SnGe in P63mc, at 1.5 GPa
functional: PBEsol
volume per atom: 27.7 A^3/atom

ordered CdSn0.5Si0.5N2 in Pc, monoclinic
functional: LAK
remark: doubtful
directionally averaged hole effective mass (harmonic mean): 0.625 m_e

In4Al2As3Sb3 in Cm
functional: r2SCAN
E_f: -0.30 eV/atom

HfTiO4 in P-4m2, at 12 GPa
functional: HSE06
calculated band-gap energy: 4.03 eV
expt.: HfTiO4 (orthorhombic, Pbcn): optical gap = 3.42 eV (film, annealed, indirect allowed transition, XPS Hf:Ti 0.38:0.62, optical absorption)

PbSrHf2O6 in P4/mmm, tetragonal, at a pressure of 3 GPa
functional: PET-OMat-S (machine-learned potential)
lowest optical phonon frequency at Γ (imaginary shown as negative): -83.00 cm-1

NiGa4 in I4/mmm, tetragonal
functional: PBE
E_f: -0.16 eV/atom

silicon dioxide in C2/c, monoclinic, +1.6% biaxial strain parallel to (010), zero out-of-plane strain
functional: PBE
electron effective mass: 0.55 m_e
expt.: SiO2 (amorphous): electron mass = 0.5 m_e (film, tunnelling effective mass, thermally grown thin oxide, Fowler-Nordheim tunnelling)

β-lutetium pyrosilicate
functional: PBE
remark: doubtful
calculated band-gap energy: 4.68 eV
expt.: optical gap = 7.15 eV (10 K, exciton peak in synchrotron VUV luminescence excitation)

WMoS3Se in P3m1, -4.5% uniaxial strain along [0001], other dimensions held
functional: GW (G0W0 from PBE)
calculated band-gap energy: 0.90 eV

Co2NiSi6 in P-3m1, trigonal, at a pressure of 2 GPa
functional: MACE-MPA-0 (machine-learned potential)
volume per atom: 12.9 A^3/atom

Li4AsI in I4/mmm, tetragonal
functional: PBE
E_f: -0.58 eV/atom

PdCuSn2 in Pnnm, orthorhombic
functional: WC
E_f: -0.24 eV/atom